{"compound": "NbO", "space_group": "Pm-3m", "system": "+1% biaxial strain in the (001) plane", "method": "MACE-MPA-0 (machine-learned potential)", "remark": "without LO-TO splitting", "highest optical phonon frequency at Γ [cm⁻¹]": 456}
{"compound": "Cd2SSe", "space_group": "Cm", "system": "Cm order with 44% unlike pairs", "method": "revPBE+D3(BJ)", "calculated energy band gap [eV]": 1.1}
{"compound": "SrZn2Ga2", "space_group": "No. 129", "method": "SevenNet-l3i5 (machine-learned potential)", "V/N [Å³/atom]": 21}
{"compound": "antifluorite Rb2Se", "space_group": "Fm-3m", "system": "+0.8% biaxial strain in the (110) plane", "method": "r2SCAN+D3(BJ)-ATM", "calculated Eg (direct) [eV]": 2.528}
{"compound": "K5NaSe3", "space_group": "P-62m", "system": "on the lattice of K5AgSe3", "method": "DFT (PBEsol)", "average nearest-neighbor distance [Å]": 3.045, "average Na-site bond length (3 nearest neighbors) [Å]": 2.700}
{"compound": "Ga4AsPN2", "space_group": "No. 111", "method": "PET-OMAD-S (machine-learned potential)", "V/N [Å³/atom]": 16}
{"compound": "SiO2", "space_group": "No. 180", "system": "ε_[0001] = +0.5%, uniaxial", "measured": "unstrained SiO2 (phase not stated): band gap = 9.0 eV (300 K)", "method": "DFT (r2SCAN)", "calculated energy band gap [eV]": 6.3}
{"compound": "Ta2O5", "space_group": "No. 65", "measured": "Ta2O5 (Pmmm): volume = 12.73 Å³/atom (diffraction)", "method": "DFT-LDA", "V/N [Å³/atom]": 13}
{"compound": "CoAgCu2", "space_group": "No. 123", "system": "under 5 GPa pressure", "method": "DFT (PBE)", "V/N [Å³/atom]": 13}
{"compound": "NaAgCl2", "space_group": "R-3m", "method": "PBE+D3(BJ)", "remark": "doubtful", "harmonic average of the effective mass of holes over crystal directions [m_e]": 1.728}
{"compound": "Co3Ni2Si10", "space_group": "No. 12", "system": "sheared by +4.5% between the [100] and [010] axes", "method": "DFT-LDA", "density of electronic states g(E) within roughly 0.4 eV on either side of the Fermi level [states/eV per atom]": 0.205, "E_strain [meV per atom]": 4.401, "shearing stress [GPa]": 2.654}
{"compound": "ordered Ru3Ge0.5Si0.5", "space_group": "No. 166", "method": "LAK", "density of electronic states g(E) within roughly 0.2 eV on either side of the Fermi level [states/eV per atom]": 1.156}
{"compound": "Sr4MoFe3O12", "space_group": "No. 123", "system": "ε_[100] = -1.5%, uniaxial", "method": "PET-OMat-S (machine-learned potential)", "E_strain [meV per atom]": 1.877, "axial stress under uniaxial loading (tensile positive) [GPa]": -3.263}
{"compound": "SbB2As3", "space_group": "P-6m2", "system": "+2% biaxial strain in the (0001) plane", "method": "PBE+D3(BJ)", "remark": "doubtful: the k-mesh, or the interpolation on it, may be too coarse", "average nearest-neighbor distance [Å]": 2.229, "distance from antimony to the closest atom in its first coordination shell [Å]": 2.632, "largest Sb–ligand distance in the first coordination shell [Å]": 2.632}
{"compound": "TiMo7", "space_group": "No. 12", "method": "rev-vdW-DF2", "density of electronic states g(E) within roughly 0.2 eV on either side of the Fermi level [states/eV per atom]": 0.517}
{"compound": "Ga3InP3Sb", "space_group": "Pmm2", "method": "DFT-LDA", "enthalpy of formation [eV/atom]": -0.2}